| Formula | Symmetry | System | Functional | V/N [Å³ per atom] | experimental value |
|---|---|---|---|---|---|
| orthorhombic SnTe (tin telluride) | Pnma, #62 | external pressure of 1 GPa | rev-vdW-DF2 | 31 | SnTe (Fm-3m) at ambient pressure: volume = 31.11 Å³/atom (diffraction) |
| monoclinic IrRh2S6Te3 | C2/m, #12 | - | PET-OMAD-S (machine-learned potential) | 21 | - |